Simulation summary

With revPBE, we obtain for C15 GdFe2 (Fd-3m) a magnetic moment of 1.14 μB/atom. Experimentally, it has a saturation moment per atom of 1.18 μB (C15 Laves phase).

With r²SCAN+rVV10, we obtain for LiCa3OsO6 (R-3c, #167) a lattice constant a of 9.216 Å and a lattice constant c of 10.711 Å. Experimentally, LiCa3OsO6 (R-3c) has a = 9.274, c = 10.78 Å (290 K, diffraction).

With r²SCAN, we obtain for Ce15B8N25 (R-3c, #167) a magnetic moment of 0.19 μB/atom.

With vdW-DF3-opt2, we obtain for InSb2Se4Br (C2/m) a formation energy of -0.41 eV/atom.

With PBE0, we obtain for cubic CoSe2 a formation energy of -0.40 eV/atom. Experimentally, CoSe2 (Pa-3) has a formation enthalpy of -92.5 kJ/mol (298.15 K, from cell measurements at 343 to 431 K, electrochemical cell).

Calculations on β′-MgAg with PBE+D3 yield a volume of 17.5 Å³/atom. In experiments on it, the volume is 16.85 Å³/atom (diffraction).

With optB86b-vdW, we obtain for ErAu2 (I4/mmm, #139) a formation energy of -0.93 eV/atom.

Calculations on CuN3 (I41/a) with vdW-DF3-opt2 yield a volume of 12.4 Å³/atom.

With revPBE, we obtain for Cs2CrO4 (Pnma, #62) a formation energy of -1.96 eV/atom. In experiments on it, the formation enthalpy is -1430 kJ/mol (298 K, thermochemical tables).

With r²SCAN+D4, we obtain for BiMg2VO6 (Pnma, #62) a volume of 13.1 Å³/atom.

With PBEsol, we obtain for Mn2ZnAs2 (P-3m1, #164) a formation energy of 0.11 eV/atom.

Calculations on Ti2CS (P63/mmc, #194) with PBEsol yield a bulk modulus of 197 GPa. Experiment gives Ti2CS (P63/mmc) a bulk modulus of 191 GPa (powder, 298 K, high-pressure XRD).

With PBE, we obtain for RbSb (P212121, #19) a lattice constant a of 7.357 Å, a lattice constant b of 7.502 Å and a lattice constant c of 13.032 Å. As measured, it has a = 7.197, b = 7.315, c = 12.815 Å (diffraction, on the paper's own axes).

With AM05, we obtain for Bi2WO6 (Pca21, #29) a volume of 14.0 Å³/atom. When it is measured, the volume is 13.53 Å³/atom (296 K, diffraction).

Calculations on alpha-TeO2 with r²SCAN+rVV10 yield a cohesive energy of 3.85 eV per atom. In experiments on it, the cohesive energy is 3.57 eV per atom (heats of formation).

With MS2, we obtain for L12 LuPt3 a lattice constant a of 4.020 Å. When LuPt3 (Pm-3m) is measured, a = 4.027 Å (diffraction).

Calculations on dimorphite (As4S3) (Pnma) with rev-vdW-DF2 yield a lattice constant a of 9.034 Å, a lattice constant b of 7.965 Å and a lattice constant c of 10.227 Å. When it is measured, a = 11.21, b = 9.9, c = 6.58 Å (diffraction, on the paper's own axes).

Calculations on perovskite YTiO3 (Pnma) with r²SCANh yield a calculated least direct gap of 1.48 eV. Experimentally, it has a band gap of 1.0 eV (orthorhombic perovskite, Mott gap).

With B3LYP, we obtain for Cs3Nb2AsSe11 (Cc, #9) a lattice constant a of 16.019 Å, a lattice constant b of 14.845 Å, a lattice constant c of 10.716 Å and a cell angle β of 96.62 degrees.

Calculations on Nb3Se5Cl7 (P21/m, #11) with HSE06+D3 yield a calculated band gap of 1.98 eV. Experiment gives Nb3Se5Cl7 (P21/m) a band gap of 1.49 eV (monoclinic, 300 K).

With vdW-DF-cx, we obtain for β-Ba2TiO4 a lattice constant a of 6.090 Å, a lattice constant b of 7.638 Å, a lattice constant c of 11.783 Å and a cell angle β of 117.44 degrees.

Calculations on CdCr2S4 thiospinel with HSEsol (remark: of the electrons alone, at long wavelengths) yield a refractive index of 2.74 and a birefringence of 0.000. Measurements on it find a refractive index of 2.84 (spinel, at 10000 nm, 298 K, ellipsometry).

With revPBE, we obtain for Heusler Ru2TiSn a lattice constant a of 6.322 Å.

With optB88-vdW, we obtain for cubic BN a volume of 6.0 Å³/atom. Experimentally, it has a volume of 5.91 Å³/atom (diffraction).